Computed values

DyLaO5S2Ti2 (I4mm, no. 107) was studied in HSE (remark: 4f levels left out), where its calculated Eg (direct) equals 1.87 eV and its calculated E_gap with SO coupling equals 1.80 eV.
cubic CdSe (F-43m, no. 216) was studied in r2SCAN+rVV10, where its volumetric mass density equals 5.59 g/cc, its E_hull (compound itself excluded from the hull) equals -379 meV per atom and its E_coh equals 2.73 eV/atom. Experimentally, CdSe (F-43m) has a density of 5.674 g/cm³ (sphalerite). Experimentally, CdSe (P63mc) has a cohesive energy of 484 kJ/mol (heats of formation).
Within r2SCAN+D4, CdO5Se2 (C2/c, no. 15) is found to have a ΔHf of -1.01 eV/atom. Experiment gives CdO5Se2 (phase not stated) a formation enthalpy of -828 kJ/mol (298.15 K).
Bi6LiNaPbSn (P3m1, no. 156) was studied in r2SCAN+rVV10, where its calculated band gap equals 0.00 eV.
AgPt2Sn3Th2Tm (P3m1, no. 156) (temperature: 300, carriers: holes, doping: 19) was studied in r²SCAN (remark: 4f levels left out), where its ratio of the maximum p-type power factor along the best axis to the worst-axis power factor at the same carrier concentration (AMSET, 300 K) equals 1.3, its ZT_max (p-type, T = 300 K, κph assumed) equals 0.77, its valence-band deformation potential equals 3.2 eV and its ion-clamped dielectric constant passed to AMSET equals 22.5.
Ca2N (R-3m, no. 166) was studied in GGA-PBEsol, where its phonon-limited electrical resistivity at 300 K in the lowest-resistivity direction equals 7.61 μΩ cm, its resistivity anisotropy ρ_max/ρ_min equals 15.94, its phonon contribution to the electrical resistivity at 77 K (Ziman formula) equals 1.01 μΩ cm, its phonon-limited TCR at 300 K equals 0.409 % per K, its Drude scattering time τ at 300 K equals 61.1 fs and its unscreened plasma energy ħω_p calculated with the PBEsol functional equals 2.69 eV. Experimentally, it has a plasma energy of 2.78 eV (Drude-Lorentz fit to reflectivity).
Within HSE, BLiO2 (Pbcm, no. 57) is found to have a calculated band gap of 7.82 eV. In the lab, BLiO2 (P21/c) shows an optical gap of 7.56 eV (vacuum-UV transmission cutoff).
chalcopyrite MgSiN2 (I-42d) was studied in TASK, where its calculated TASK band gap indirectness (E_dir − Eg) equals 0.23 eV.